Simulation summary

As measured, PbS (Fm-3m) has a volume of 26.06 Å³/atom (250 K, diffraction). MACE-MPA-0 (machine-learned potential) predicts that galena (lead(II) sulfide) in Fm3̄m, no. 225 has a volume of 27.3 Å³ per atom.
PBE gives Ba₂PbZr₂TiO₉ in P3m1, no. 156 a volume of 14.3 Å³ per atom.